| formula | space group | case | method | remark | result | expt. |
|---|---|---|---|---|---|---|
| BaZr2O5 | C2/m | - | DFT-HSE06 | - | calculated direct gap Eg^dir 5.00 eV; calculated energy gap including spin-orbit interaction 4.66 eV | - |
| Sc3Rh7P4 | C2/m | - | r²SCAN+rVV10 | - | D_calc 8.00 g/cc; ΔE vs. competing phases -31 meV per atom; atomisation energy per atom 5.98 eV/atom; Fermi-level density of states 0.53 per eV per atom | - |
| InGeTe3 | No. 162 | - | DFT-r2SCAN | - | high-frequency dielectric constant ε∞ 10.69; min ω_opt(Γ) 37 cm^-1; max. Gamma-point phonon frequency (incl. LO/TO splitting) 282 cm^-1; wavenumber of the lowest infrared-active vibration 69 cm^-1; birefringence Δn at zero frequency 1.896 | - |
| Hg3Ca5 | No. 140 | - | DFT-r2SCAN | - | product of bulk resistivity and electron mean free path 23.6 10⁻¹⁶ Ω m²; resistivity times electron mean free path along the axis where the product is smallest 20.6 10⁻¹⁶ Ω m²; ρ × λ (worst-case axis) 25.5 10⁻¹⁶ Ω m²; current spin polarization (I_maj − I_min)/(I_maj + I_min) 0.00 % | - |
| Pd3Te2 | No. 63 | - | the RPA on two polymorphs (on r²SCAN's orbitals) | - | energy above the other polymorph in the random phase approximation 28 meV per atom | - |
| Ni5Ca | No. 191 | - | DFT-r2SCAN | - | magnetic moment per atom 0.43 μB per atom | - |
| Ti9GeO20 | No. 12 | - | G0W0 with spin-orbit coupling | - | calculated bandgap 3.39 eV | - |
| CdKGeAs2 | No. 2 | - | r²SCAN+rVV10 with the gap of HSE06, with independent particles | - | largest principal value of the long-wavelength refractive index n∞ 3.21; E0 (Wemple-DiDomenico model) 3.6 eV | - |
| (001)-oriented CuCa3ON2 surface | No. 123 | - | r²SCAN+rVV10 | - | surface energy per unit area 1.02 J/m² | - |
| LaTlSe2 | No. 166 | - | r²SCAN+rVV10 | - | κph,a (300 K, r2SCAN BTE) 1.51 W/(m K); κL along b at 300 K (r2SCAN, phonon BTE) 1.51 W/(m K); lattice thermal conductivity along [001] at 300 K obtained by solving the BTE with r2SCAN force constants 1.03 W/(m K); r2SCAN BTE mean free path Λ50 at 50% thermal conductivity accumulation at 300 K 6.6 nm; mean κ_lat at 300 K with no phonon–isotope scattering (r2SCAN phonon BTE) 1.36 W/(m K); four-phonon contribution to the total scattering rate of heat-carrying phonons at 300 K (BTE, r2SCAN) 19.0 % | - |
| Ru2LiSi | No. 225 | - | DFT-r2SCAN | - | incompressibility 217 GPa | - |
| (110)-oriented Be3Pd2Rh surface | No. 123 | - | DFT-r2SCAN | - | surface energy per unit area 2.21 J/m² | - |
| zinc telluride (ZnTe) | - | - | DFT-r2SCAN | - | high-frequency dielectric constant ε∞ 7.84; min ω_opt(Γ) 176 cm^-1; max. Gamma-point phonon frequency (incl. LO/TO splitting) 204 cm^-1; mean infrared-active phonon frequency 176 cm^-1 | electronic permittivity = 7.28 |
| CrAgF6 | No. 2 | - | DFT-r2SCAN | - | modulus of elasticity in shear 16 GPa; modulus of elasticity 41 GPa | - |
| ordered Hg0.5Cd0.5Se0.5S0.5 | No. 160 | temperature: 300, mass of: Hg, mass: 65.4 | Boltzmann equation in r²SCAN, with Hg's mass set to 65.4 | - | wave-like tunneling fraction of the lattice thermal conductivity at 300 K from the Boltzmann transport equation in r2SCAN with the mass of one element altered 6.44 %; four-phonon scattering fraction for heat-carrying modes at 300 K from the Boltzmann transport equation with r2SCAN and an altered atomic mass for one element 49.0 %; mean free path Λ50 at which the normalized cumulative κ_lat reaches 0.5 (r²SCAN BTE, one element's mass modified, T = 300 K) 40.9 nm; a-axis lattice thermal conductivity κ_lat at 300 K with mass substitution on one element (r2SCAN, phonon BTE) 1.89 W/(m K); b-axis lattice thermal conductivity at 300 K (BTE, r2SCAN) with the atomic mass of one element changed 1.89 W/(m K); κL along c at 300 K (r2SCAN BTE, mass of one atomic species changed) 1.89 W/(m K) | - |
| VGa2O4 | No. 74 | - | r²SCAN+U | - | modulus of elasticity in shear 83 GPa; modulus of elasticity 219 GPa | - |
| (111)-oriented Bi4CaO9 surface | No. 13 | - | DFT-r2SCAN | - | ionization potential 6.60 eV | - |
| SrBiSe2F | Pmn21 | - | r²SCAN+rVV10 | - | ΔHf -1.98 eV/atom | - |
| Ga4GeSb2Te | No. 121 | - | r²SCAN+rVV10 | - | κph,a (300 K, r2SCAN BTE) 14.01 W/(m K); κL along b at 300 K (r2SCAN, phonon BTE) 14.01 W/(m K); lattice thermal conductivity along [001] at 300 K obtained by solving the BTE with r2SCAN force constants 12.35 W/(m K); r2SCAN BTE mean free path Λ50 at 50% thermal conductivity accumulation at 300 K 126.0 nm; mean κ_lat at 300 K with no phonon–isotope scattering (r2SCAN phonon BTE) 13.75 W/(m K); four-phonon contribution to the total scattering rate of heat-carrying phonons at 300 K (BTE, r2SCAN) 11.4 % | - |
| TiPr3Sb5 | No. 193 | - | DFT-r2SCAN | - | r2SCAN BTE mean free path Λ50 at 50% thermal conductivity accumulation at 300 K 13.3 nm; four-phonon contribution to the total scattering rate of heat-carrying phonons at 300 K (BTE, r2SCAN) 7.0 % | - |
| chalcopyrite cadmium silicon diarsenide | No. 122 | - | Boltzmann equation in r²SCAN+rVV10 | - | proportion of κL due to wave-like phonon tunnelling at 300 K (Boltzmann equation, r2SCAN) 1.52 %; ratio of maximum to minimum directional lattice thermal conductivity at 300 K from the Boltzmann transport equation with the r2SCAN functional 1.16; minimum over directions of the lattice thermal conductivity κl at 300 K from r2SCAN Boltzmann transport 6.81 W/(m K); average relative linewidth ⟨Γ/ω⟩ at 300 K from the r2SCAN phonon Boltzmann equation 1.02 %; Tr(κL)/3 at 300 K from DFT (r2SCAN) and the Boltzmann transport equation 7.53 W/(m K) | - |
| Ni6Pr12Sb | No. 204 | - | DFT-r2SCAN | 4f moments left out | magnetic moment per atom 0.00 μB per atom | - |
| beta-lithium metagallate | - | - | perturbation theory (r²SCAN) | - | clamped-ion permittivity ε∞ used for AMSET transport calculations 3.1 | - |
| (10-14)-oriented DyKTe2 surface | No. 166 | - | DFT-r2SCAN | - | surface energy per unit area 0.31 J/m² | - |